Ba3LaTi4O12 (space group P4/mmm, #123) | r2SCAN+U | plasma energy ħω_p 2.19 eV | root-mean-square Fermi velocity 4.02 ×10⁵ m/s | ρλ 41.3 ×10⁻¹⁶ Ω m² | lowest plasma frequency ωp 2.17 eV | maximum plasma energy ħω_p 2.21 eV | ρλ product along the best axis 40.9 ×10⁻¹⁶ Ω m²
Sc2AgAl2 (space group P4/mbm, #127) | r²SCAN | plasma energy ħω_p 3.23 eV | root-mean-square Fermi velocity 3.38 ×10⁵ m/s | ρλ 17.2 ×10⁻¹⁶ Ω m² | lowest plasma frequency ωp 2.94 eV | maximum plasma energy ħω_p 3.76 eV | ρλ product along the best axis 13.3 ×10⁻¹⁶ Ω m²
La2NiAu3Ge4 (space group P-4m2, #115) | r²SCAN | plasma energy ħω_p 4.19 eV | root-mean-square Fermi velocity 5.51 ×10⁵ m/s | ρλ 16.4 ×10⁻¹⁶ Ω m² | lowest plasma frequency ωp 3.42 eV | maximum plasma energy ħω_p 4.53 eV | ρλ product along the best axis 13.9 ×10⁻¹⁶ Ω m²
BaPt2CuZn4 (space group R-3m, #166) | r²SCAN | plasma energy ħω_p 4.16 eV | root-mean-square Fermi velocity 4.72 ×10⁵ m/s | ρλ 14.9 ×10⁻¹⁶ Ω m² | lowest plasma frequency ωp 2.93 eV | maximum plasma energy ħω_p 4.65 eV | ρλ product along the best axis 12.0 ×10⁻¹⁶ Ω m²
cubic SRO | r²SCAN | plasma energy ħω_p 4.13 eV | root-mean-square Fermi velocity 5.85 ×10⁵ m/s | ρλ 16.8 ×10⁻¹⁶ Ω m² | spin polarization of the current -60 %; vs observed: SrRuO3 (Pnma): plasma energy 3.41 eV (film, Drude-Lorentz fit to ellipsometry)
La4RuGe3 (space group Pmm2, #25) | r²SCAN | plasma energy ħω_p 1.76 eV | root-mean-square Fermi velocity 2.53 ×10⁵ m/s | ρλ 43.1 ×10⁻¹⁶ Ω m² | lowest plasma frequency ωp 0.75 eV | maximum plasma energy ħω_p 2.25 eV | ρλ product along the best axis 28.8 ×10⁻¹⁶ Ω m²
SrCaCu2Ga2 (space group P-3m1, #164) | r²SCAN | plasma energy ħω_p 5.32 eV | root-mean-square Fermi velocity 6.06 ×10⁵ m/s | ρλ 11.5 ×10⁻¹⁶ Ω m² | lowest plasma frequency ωp 3.72 eV | maximum plasma energy ħω_p 5.97 eV | ρλ product along the best axis 9.29 ×10⁻¹⁶ Ω m²
CaLa3Bi4 (space group Pm-3m, #221) | r2SCAN+rVV10 | plasma energy ħω_p 2.55 eV | root-mean-square Fermi velocity 3.89 ×10⁵ m/s | ρλ 30.8 ×10⁻¹⁶ Ω m²
Sc5Si3 (space group I4/mcm, #140) | r²SCAN | plasma energy ħω_p 1.78 eV | root-mean-square Fermi velocity 1.81 ×10⁵ m/s | ρλ 32.0 ×10⁻¹⁶ Ω m² | lowest plasma frequency ωp 1.54 eV | maximum plasma energy ħω_p 2.17 eV | ρλ product along the best axis 25.6 ×10⁻¹⁶ Ω m²
Hf6CuC4 (space group Cmcm) | r²SCAN | plasma energy ħω_p 2.43 eV | root-mean-square Fermi velocity 3.21 ×10⁵ m/s | ρλ 29.1 ×10⁻¹⁶ Ω m² | lowest plasma frequency ωp 1.84 eV | maximum plasma energy ħω_p 3.12 eV | ρλ product along the best axis 19.3 ×10⁻¹⁶ Ω m²
ScZrN2 (space group R-3m, #166) | r²SCAN | plasma energy ħω_p 6.42 eV | root-mean-square Fermi velocity 8.77 ×10⁵ m/s | ρλ 10.8 ×10⁻¹⁶ Ω m² | lowest plasma frequency ωp 6.30 eV | maximum plasma energy ħω_p 6.48 eV | ρλ product along the best axis 10.7 ×10⁻¹⁶ Ω m²
CaYPd5Ge2 (space group P4/mmm, #123) | r²SCAN | plasma energy ħω_p 4.33 eV | root-mean-square Fermi velocity 5.00 ×10⁵ m/s | ρλ 14.4 ×10⁻¹⁶ Ω m² | lowest plasma frequency ωp 4.32 eV | maximum plasma energy ħω_p 4.34 eV | ρλ product along the best axis 13.8 ×10⁻¹⁶ Ω m²